Simulation summary

Crystal & Space group & System & measured & Method & Remark & Result \\
\hline
half-Heusler MnNiSb & F$\bar{4}$3m & - & saturation moment per atom 1.33 μB (C1_b half-Heusler) & r2SCAN+D3 & - & net magnetic moment 1.3 μB per atom \\
MgSe$_{4}$SnSr & Fdd2 & - & a = 21.76, b = 21.858, c = 13.406 Å (293 K, diffraction, on the paper's own axes) & LAK & - & lattice constant a 22.292 Å; lattice constant b 22.332 Å; lattice constant c 13.621 Å \\
Ba$_{4}$O$_{10}$Ru$_{3}$ & Cmce & - & ordered moment 1 μB (for Ru, neutron powder diffraction) & PBEsol & - & spin moment of Ru 0.66 μB \\
SrAl2O4 & P21 & - & a = 8.447, b = 8.816, c = 5.163 Å (diffraction, on the paper's own axes) & optB86b-vdW & - & lattice constant a 5.190 Å; lattice constant b 8.817 Å; lattice constant c 8.423 Å; cell angle β 93.59 degrees \\
fluorite CdF2 & Fm-3m & - & highest zone-centre phonon 315 cm⁻¹ (300 K, Raman scattering) & PBE & without LO-TO splitting & highest zone-center phonon frequency 285 cm⁻¹ \\
gamma-O$_{3}$W & - & - & volume 13.24 Å³/atom (diffraction) & RPBE & - & volume 15 Å³ per atom \\
B1 ClLi & - & - & refractive index 1.662 (at 589 nm, 298 K) & HSE06 & of the electrons alone, at long wavelengths & refractive index 1.68; birefringence 0.000 \\
AsRb$_{3}$S$_{11}$Ta$_{2}$ & Cc & - & optical gap 2.21 eV (powder, electronic absorption spectroscopy) & B3LYP & - & calculated band gap 3.2 eV \\
IrSe2 & Pnma & on the r2SCAN structure & optical gap 1.0 eV (orthorhombic, polycrystal, p-type, approximate value) & HSE06 & - & calculated band gap 0.7 eV \\
Cu$_{3}$K$_{3}$S$_{7}$Th$_{2}$ & Cmcm & - & - & SCAN & - & lattice constant a 4.042 Å; lattice constant b 14.131 Å; lattice constant c 24.593 Å \\
LaVO4 & P21/c & - & highest zone-centre phonon 882 cm⁻¹ (single crystal, polarized Raman) & r2SCAN, harmonic & without LO-TO splitting & highest zone-center phonon frequency 897 cm⁻¹ \\
alpha-SSn & - & - & a = 4.329 Å (orthorhombic, a, setting, XRD, on the paper's own axes) & r2SCAN & - & lattice constant a 11.337 Å; lattice constant b 3.960 Å; lattice constant c 4.554 Å \\
CaMg2 & P63/mmc & - & formation enthalpy -40.2 kJ/mol, or -0.139 eV/atom (Laves phase, 298 K, Sn solution calorimetry) & OFR2 & - & formation energy -0.1 eV per atom \\
pyrite-type MnTe$_{2}$ & - & - & ordered moment 5 μB (cubic, for Mn, 4.2 K) & B3LYP & - & spin moment of Mn 4.53 μB \\
NiPS$_{3}$ & C2/m & - & - & PBE & - & volume 22 Å³ per atom \\
dimorphite (As4S3) & Pnma & - & a = 9.12, b = 7.99, c = 10.1 Å (diffraction, on the paper's own axes) & vdW-DF2 & - & lattice constant a 9.337 Å; lattice constant b 8.717 Å; lattice constant c 10.617 Å \\